Computed values

tetragonal Mn2CoSi (I4/mmm, no. 139) by SevenNet-l3i5 (machine-learned potential) => G_Hill 69.98 GPa, isotropic Young's modulus in the Voigt–Reuss–Hill (VRH) scheme 184.4 GPa, single-crystal elastic constant C11 322.7 GPa, single-crystal elastic constant C12 21.91 GPa, single-crystal elastic constant C13 160.9 GPa, single-crystal elastic constant C33 185.1 GPa
orthorhombic PbZrO3 (lead zirconate) (Amm2, no. 38), +1.5% strain along [001], no Poisson relaxation by AK13 => theoretical smallest direct gap 4.189 eV
monoclinic Cs4HClBr2 (P2/m, no. 10) by r²SCAN-L (remark: doubtful) => average electron effective mass 0.70 mₑ
tetragonal RhPt8 (I4/mmm, no. 139), -0.75% uniaxial deformation along [001] by DFT-r2SCAN => mean transverse strain ε_trans 0.312 %
Cu2ZnGeTe4 (I-4), at 1.5 GPa by PET-OMAD-S (machine-learned potential) => volume per atom 26 Å3/atom
cubic Ti3Sn (Pm-3m, no. 221), biaxially strained by -1.6% in the (001) plane by DFT-HSE06 => theoretical VBM–CBM gap 0.0 eV
hexagonal Ag12Al5Ga (P-62m, no. 189) by DFT-r2SCAN => enthalpy of formation 0.0 eV/atom
orthorhombic SiTe (silicon monotelluride) (Cmc2_1, no. 36), P21 before optimization by DFT-HSE06 => theoretical VBM–CBM gap 1.0 eV [experiment: SiTe (amorphous): optical gap = 1.24 eV (mobility edge to mobility edge transition, pump-probe reflectivity)]
trigonal Co2AlSn2 (P-3m1, no. 164), biaxially strained by -1% in the (10-10) plane by BLYP => near-Fermi-level density of states (DOS, window half-width ≈ 0.2 eV) 0.473 states/eV per atom, total energy per atom referenced to zero strain 1.658 meV/atom, ⟨σ∥⟩ (tension positive) -1.500 GPa
cubic He (helium) (Fm-3m, no. 225), under 4 GPa pressure by r²SCAN+D3(BJ) => average electron effective mass 0.85 mₑ
monoclinic VSn2PtS8 (P2/m, no. 10), -3.6% strain along [100], no Poisson relaxation by rev-vdW-DF2 => near-Fermi-level density of states (DOS, window half-width ≈ 0.4 eV) 0.307 states/eV per atom, spin polarization ratio near the Fermi energy 55.78 %, highest spin moment of any atom 1.075 μ_B, total energy per atom referenced to zero strain 11.88 meV/atom, σ_uniaxial (tensile > 0) -5.157 GPa
trigonal Sn3VSe3Te5 (P3m1, no. 156), at the lattice parameters of Mo3VSe3Te5 by rev-vdW-DF2 => net magnetization 0.1 Bohr magnetons per atom
Cu (Fm-3m) by DFT-PBEsol => volume per atom 11 Å3/atom [experiment: volume = 11.60 Å³/atom (diffraction)]
tetragonal V2Fe (I4/mmm, no. 139) by DFT-PBEsol => single-crystal elastic constant C12 209.3 GPa, single-crystal elastic constant C13 147.0 GPa, single-crystal elastic constant C33 386.6 GPa, single-crystal elastic constant C44 88.57 GPa, highest spin moment of any atom 0.377 μ_B, VRH Poisson's ratio 0.335
orthorhombic HfTa3V4 (Cmmm, no. 65), at the lattice parameters of HfTa3Nb4 by DFT-r2SCAN => mean nearest-neighbor separation 2.792 angstrom, mean distance between the vanadium site and the 14 closest atoms 3.081 angstrom
tetragonal WRhPtPd (P4mm, no. 99) by DFT (LDA) => theoretical VBM–CBM gap 0.0 eV